r²SCAN run on AlHfN2 in P4/mmm finished: E_f = -1.3 eV/atom
r²SCAN run on BaCd2Cl6 in P-31m finished: E_f = -1.9 eV/atom
r²SCAN run on half-Heusler TiPdSn finished: E_f = -0.6 eV/atom
r²SCAN run on Sr3CaTi4O12 in Pm finished: E_f = -3.5 eV/atom
r²SCAN run on V2FeB2 in P4/mbm finished: E_f = -0.7 eV/atom
r²SCAN run on K2AsS3 in C2/m finished: E_f = -0.9 eV/atom
r²SCAN run on OsGa2 in Fddd finished: E_f = -0.2 eV/atom
HSE06+D3 run on Fe(OH)2 in P-3m1 finished: E_f = -1.3 eV/atom [experiment: formation enthalpy = -137.2 kcal/mol (C6 type, 298 K)]
r²SCAN run on C11b FeAl2, without spin polarization finished: E_f = -0.3 eV/atom [experiment: FeAl2 (P-1): formation enthalpy = -81.46 kJ/mol, or -0.2814 eV/atom (298 K)]
r²SCAN run on LiSiB in F-43m finished: E_f = 0.2 eV/atom
HSE06+D3 run on Cd4TeSe3 in P-43m finished: E_f = -0.6 eV/atom
r2SCAN+rVV10 run on Rb2TeS4 in C2/m finished: E_f = -0.8 eV/atom
r²SCAN run on Ti2In2N in R-3m finished: E_f = -0.9 eV/atom
r²SCAN run on Ni3Co2Se8 in C2/m finished: E_f = -0.3 eV/atom
r²SCAN run on IrGa3 in P42/mnm finished: E_f = -0.4 eV/atom [experiment: formation enthalpy = -165 kJ/mol (298 K, direct synthesis calorimetry)]
GGA-PBEsol run on ThSi in Pnma finished: E_f = -0.7 eV/atom [experiment: formation enthalpy = -126 kJ/mol (298 K)]
r2SCAN+rVV10 run on CsDyO2 in P63/mmc finished: E_f = -3.0 eV/atom
r2SCAN+rVV10 run on MnFe2B4 in Immm finished: E_f = -0.3 eV/atom
r²SCAN run on Li4Ge3 in Immm finished: E_f = -0.3 eV/atom
r²SCAN run on Hf3TiN4 in Cmmm finished: E_f = -1.9 eV/atom
r2SCAN+rVV10 run on KZnAs in P63/mmc finished: E_f = -0.6 eV/atom
r²SCAN run on Tl2Te3 in C2/c finished: E_f = -0.2 eV/atom [experiment: formation enthalpy = -90.2 kJ/mol, or -0.187 eV per atom (at 298 K, by electromotive force measurements)]
r2SCAN+rVV10 run on tetragonal germanium disulfide in I-42d finished: E_f = -0.4 eV/atom [experiment: GeS2 (phase not stated): formation enthalpy = -125.4 kJ/mol (298 K)]
HSE run on Ti3B3N in Cmcm finished: E_f = -1.3 eV/atom
r2SCAN+rVV10 run on Hg3BeS4 in I-42m finished: E_f = -0.4 eV/atom
r²SCAN run on SrMoO3 in Imma finished: E_f = -2.6 eV/atom [experiment: SrMoO3 (Pm-3m): formation enthalpy = -1280 kJ/mol]
r²SCAN run on Mo2Co21B6 in Fm-3m finished: E_f = -0.1 eV/atom
r2SCAN+rVV10 run on Cu2HgSnTe4 in I-42m finished: E_f = -0.2 eV/atom
r²SCAN run on cubic BaNbO3 finished: E_f = -3.1 eV/atom
r²SCAN run on SrCuBi in P63/mmc finished: E_f = -0.6 eV/atom
r²SCAN run on hexagonal MnPtGa finished: E_f = -0.7 eV/atom
r²SCAN run on La2Mn2O3S2 in I4/mmm finished: E_f = -2.6 eV/atom